Simulation summary

hafnium phosphide Hf<sub>4</sub>P<sub>5</sub> (I4/m, tetragonal) | DFT-PBEsol | density of states within about 0.4 eV of the Fermi level: 0.306 states/eV per atom
strontium calcium oxide Sr<sub>5</sub>CaO<sub>6</sub> (C2/m, monoclinic), (0 1 0) surface plane, d<sub>slab</sub> = 10.8 Å | DFT (LDA) (remark: doubtful: it includes the strain energy of another functional's geometry) | surface energy: 1.30 J/m²
La2Zn3Ge (Pmm2), Ag substituting for Zn (next to 2 Ge and 1 Zn), 1 in 12 | DFT-PBEsol | substitution energy: 0.19 eV
Y-Ir-Ag compound Y<sub>4</sub>IrAg<sub>3</sub> (P4/mmm, tetragonal) | DFT-PBEsol | bulk modulus: 87 GPa
barium hafnium sulfide BaHf<sub>4</sub>S<sub>8</sub> (R-3m, rhombohedral), Cl dopant on a S site (site 2 of 2), 1 of 16 replaced | DFT (r2SCAN) | lattice constant a: 7.215 Å | lattice constant c: 22.90 Å | mean distance from the doped site to its 3 nearest neighbours: 2.688 Å | change in volume per atom: -0.117 %
Ca2PdAu3In2 (P3m1), neutral Au vacancy (next to 3 Au, 4 Ca, 3 In and 1 Pd), 32-atom cell | hybrid DFT (HSE06) | density of states within about 0.4 eV of the Fermi level: 0.384 states/eV per atom
Mo1 Se1 Te7 W3 (P3m1, trigonal), I dopant on a Te site (site 3 of 7), 1 of 21 replaced | DFT (r2SCAN) | calculated widest gap near the Fermi level: 0.639 eV | calculated gap between filled and empty levels: 0.000 eV
Sc-Zr-Ru compound ScZr<sub>4</sub>Ru<sub>5</sub> (P4/mmm, tetragonal) | DFT (r2SCAN) | density of states within about 0.2 eV of the Fermi level: 0.268 states/eV per atom
In5Bi (R32) | DFT (LDA) | density of states within about 0.4 eV of the Fermi level: 0.472 states/eV per atom
ordered Cd<sub>0.75</sub>Hg<sub>0.25</sub>Te (Amm2, orthorhombic), In dopant on a Hg site, 1 of 4 replaced | PET-OMAD-S (machine-learned potential) | substitution energy: -0.20 eV
Ti-Co compound Ti<sub>4</sub>Co (I4/m, tetragonal) | hybrid DFT (HSE06) (remark: doubtful: it includes the strain energy of another functional's geometry) | formation energy: -0.03 eV per atom
Mn-Co-Ga compound Mn<sub>2</sub>CoGa (F-43m, cubic) | r2SCAN+rVV10 (remark: doubtful: the average over energy may be far from the value at the Fermi level itself, and can even change the other way) | density of states within about 0.4 eV of the Fermi level: 0.390 states/eV per atom | spin polarisation near the Fermi level: 12.59 %
Ta-Co-Ni compound TaCoNi<sub>2</sub>, (100)-oriented film, roughly 7 Å in thickness, outermost Co sites occupied by Mn | hybrid DFT (HSE06) (remark: doubtful) | work function: 4.33 eV
nickel gold selenide Ni<sub>2</sub>AuSe<sub>3</sub> (P-3m1, trigonal), In dopant on an Au site, 1 of 6 replaced | hybrid DFT (HSE06) | substitution energy: -1.38 eV
Ge1 S3 Se5 Sn3 (P3m1, trigonal), neutral Sn antisite on the S site (site 1 of 3), supercell size: 48 atoms, reference: pure elements | r2SCAN+rVV10 | formation energy: -0.12 eV
YTaN2 (Pnma), (010) surface, 8.0 Å film | hybrid DFT (HSE06) (remark: doubtful: it includes the strain energy of another functional's geometry) | surface energy: 2.10 J/m²
Mg-Zr-Ag compound Mg<sub>4</sub>ZrAg<sub>5</sub> (P4/mmm, tetragonal) | DFT-PBEsol | volume: 18.0 Å³ per atom
Cd1 Sb2 Si1, (110)-oriented film, around 9 Å in thickness, indices relative to the ordered structure's axes, outermost Sb exchanged for Bi | HISS | calculated band gap: 0.75 eV
scheelite-type CaMoO<sub>4</sub> (I4<sub>1</sub>/a, tetragonal), Ru dopant on a Mo site, 1 of 4 replaced | DFT-PBEsol (remark: doubtful: it relaxed to a cell whose proportions differ from the given one's by over 8%) | calculated widest gap near the Fermi level: 1.300 eV | calculated gap between filled and empty levels: 0.450 eV; vs lab value: undoped CaMoO4 (tetragonal scheelite, I41/a): band gap 4.5 eV (single crystal, optical absorption)
Zr-Cu-Fe-Ni compound Zr<sub>8</sub>Cu<sub>2</sub>FeNi (P422, tetragonal) | HISS | volume: 19.0 Å³ per atom
Hf-Ni-Cu-Al compound Hf<sub>2</sub>Ni<sub>3</sub>CuAl<sub>2</sub> (P3m1, trigonal), (11-20) surface plane, d<sub>slab</sub> = 10.2 Å | hybrid DFT (HSE06) | work function: 4.41 eV
M'-YTaO<sub>4</sub> (P2/c, monoclinic), N dopant on an O site (3-fold site), N doping level: 6.25% | DFT-PBEsol | net spin moment of the cell: 0.999 μB | largest spin moment on one atom: 0.474 μB
Ag1 Br1 Cl1 (Cm, monoclinic), two-dimensional (2D) nanosheet, 3L | HISS | density of states within about 0.2 eV of the Fermi level: 0.673 states/eV per atom
Ca-Ir-In-Sn compound Ca<sub>2</sub>Ir<sub>2</sub>InSn<sub>3</sub> (Cm, monoclinic), neutral Sn antisite on the Ca site (next to 2 In, 3 Ir and 8 Sn), 32 atoms per supercell | DFT-PBEsol | density of states within about 0.4 eV of the Fermi level: 0.382 states/eV per atom